DFT results

formula, space group, case, functional, remark, result, measured
tetragonal LuGe₂TaO₈, I4̄, -, r²SCAN+D3(BJ)-ATM, -, formation energy from the elements -2.66 eV atom⁻¹, -
tetragonal Ru₄Zn₂AlGe, P4/mmm, -, r²SCAN+D3(BJ)-ATM, -, density of states N(E) averaged over approximately E_F ± 0.2 eV 0.993 states/eV per atom, -
orthorhombic WAu₅, Cmmm, -, PET-OMAD-S (machine-learned potential), -, shear modulus (VRH average) 35.48 GPa; VRH Young's modulus 100.2 GPa; ν_H 0.412; longitudinal wave velocity of the polycrystalline aggregate 3.501 km/s; shear sound speed (polycrystalline) 1.352 km/s; Debye temperature derived from elastic moduli 178.7 K, -
γ-silicon nitride, Fd3̄m, +3% strain applied along the [111] axis, LAK, -, E_strain 17.44 meV/atom; uniaxial normal stress (compression negative) 22.40 GPa, -
SrCaAuBi, F-43m, -, r2SCAN, -, C44 13.44 GPa; ν_H 0.292; longitudinal wave velocity of the polycrystalline aggregate 3.035 km/s; shear sound speed (polycrystalline) 1.644 km/s; Debye temperature derived from elastic moduli 176.8 K, -
cubic PdAu₂In, F4̄3m, -, HSE06, -, lowest Γ-point phonon frequency excluding acoustic modes (imaginary reported as negative) 94.11 cm⁻¹, -
tetragonal Zr₂Al, I4/mcm, +3% strain applied along the [100] axis, HSE06, -, volume 21.2 Å3/atom, -
tetragonal Mg₃Zn₂O₅, I4/mmm, P = 3 GPa, GW (G0W0 from PBEsol), -, calculated electronic band gap 4.20 eV, -
triclinic Se₄I₄BrCl₃, P1, -, r²SCAN+D3(BJ), -, "directional harmonic mean hole mass ⟨1/m_h*⟩⁻¹ 0.842 m0; highest Γ-point phonon frequency of the simulation cell 364.2 cm⁻¹; E_mix (ref. SeICl and SeIBr, both P1) 0.317 meV/atom", -
triclinic Ba₂Te₂SeS, P1, -2.4% biaxial strain parallel to (001), PBEsol, -, volume 34.2 Å3/atom, -
orthorhombic Lu₂ScInGaN₅, Imm2, -, SevenNet-0+D3(BJ) (machine-learned potential), -, formation energy from the elements -1.25 eV atom⁻¹, -
Zr4RhCu, Cmmm, -, HSE06, -, formation energy from the elements -0.41 eV atom⁻¹, -
Cd3HgS2Se2, R3m, -, r2SCAN, -, directional harmonic mean hole mass ⟨1/m_h*⟩⁻¹ 0.205 m0, -
zinc-blende ZnTe, -, -, PBEsol, doubtful, ⟨ε_∞⟩ 9.113; directionally averaged long-wavelength refractive index 3.019, "electronic permittivity 7.3 (cubic, 300 K), refractive index 3.01 (cubic, point group -43m, single crystal, at 616 nm)"
rhombohedral SrCaPtAl, R3m, -, mBEEF, -, density of states N(E) averaged over approximately E_F ± 0.2 eV 0.707 states/eV per atom; Fermi velocity averaged over the Fermi surface 4.643 10⁵ m/s, -
triclinic Al₅P₂Sb₂As, P1, -, PBEsol, -, "directional harmonic mean hole mass ⟨1/m_h*⟩⁻¹ 0.310 m0; shear modulus (VRH average) 36.78 GPa; VRH Young's modulus 93.66 GPa; highest Γ-point phonon frequency of the simulation cell 411.1 cm⁻¹; E_mix (ref. Al₅P₂As₃ and Al₅P₂Sb₃, both C2) 7.583 meV/atom; ν_H 0.273", -
chalcopyrite CuInS2, I-42d, at 3 GPa, PBEsol0, -, calculated electronic band gap 1.87 eV, "CuInS2 (chalcopyrite, I-42d) at ambient pressure: band gap 1.55 eV (single crystal, optical absorption)"
Ti3MoRh2, P4/mmm, -, PBEsol, -, volume 14.7 Å3/atom, -
rhombohedral Zr₂VAl₃, R3̄m, "uniaxial strain ∥ [0001]: +2.4%, transverse dimensions constant", LDA, -, density of states N(E) averaged over approximately E_F ± 0.2 eV 1.064 states/eV per atom; largest local magnetic moment (spin contribution) 0.006 Bohr magnetons; spin polarisation in the vicinity of the Fermi level -4.93 %, -
CaPdCu2, R3m, -, SOGGA, -, formation energy from the elements -0.18 eV atom⁻¹, -
SnSe, P3m1, -, LDA, doubtful: it relaxed to a cell whose proportions differ from the given one's by over 8%, lowest Γ-point phonon frequency excluding acoustic modes (imaginary reported as negative) 136.2 cm⁻¹, -
tetragonal RbCs₂TeH, P4/mmm, -, HSE06, -, formation energy from the elements -0.73 eV atom⁻¹, -
hexagonal rubidium cadmium chloride (RbCdCl₃), P6₃/mmc, -, r2SCAN, without LO-TO splitting, highest phonon wavenumber at q = 0 (without LO–TO splitting) 261 cm⁻¹, -
CaSiF6, Fm-3m, -, HSE06, -, formation energy from the elements -3.67 eV atom⁻¹, CaSiF6 (tetragonal): formation enthalpy -3.659 eV/atom (298.15 K)